DFT results

At the vdW-DF2 level, Mg2Zn2SSeTe2 [#81] shows a calculated energy band gap of 1.60 eV.
According to DFT (PBEsol), NbRhP [Pnma] has a calculated energy band gap of 0.00 eV. Measurements on it find a band gap of 0 eV (C37 (Co2Si type), a metal, no gap).
At the HSE12s level, the (100) surface of CaPt2GaSi [P4/nmm] (6.2 Å film) shows a calculated energy band gap of 0.00 eV.
According to hybrid DFT (HSE06), the LaVO4(001) surface [#88] (t_film = 5.9 Å) has a calculated energy band gap of 5.01 eV. As measured, bulk LaVO4 (monoclinic monazite, P21/c) has a band gap of 3.5 eV (powder).
At the HISS level, the La3Bi2S(11-20) surface [#164] (t_film = 4.5 Å) shows a calculated energy band gap of 0.00 eV.
According to MVS, the CoTi2Si2(100) surface [#127] (t_film = 11.8 Å) has a calculated energy band gap of 0.00 eV.
According to DFT (r2SCAN), RbLiZnS2 [#22] has a calculated energy band gap of 3.15 eV.
At the hybrid DFT (HSE06) level, the anti-Ruddlesden-Popper Na4OI2(100) surface (t_film = 4.6 Å) shows a calculated energy band gap of 3.33 eV.
At the hybrid DFT (HSE06) level, the RuRhNi2(100) surface [#119] (t_film = 5.4 Å) shows a calculated energy band gap of 0.00 eV.
At the PBEsol+DMFT level, the (110) surface of Fe2Ir [C2/m] (7.9 Å film) shows a calculated energy band gap of 0.00 eV.
According to LAK, Ag2SiSeTe2 [#36] has a calculated energy band gap of 0.89 eV.
At the hybrid DFT (HSE06) level, the MgRuNiAl(110) surface [#216] (t_film = 12.6 Å) shows a calculated energy band gap of 0.00 eV.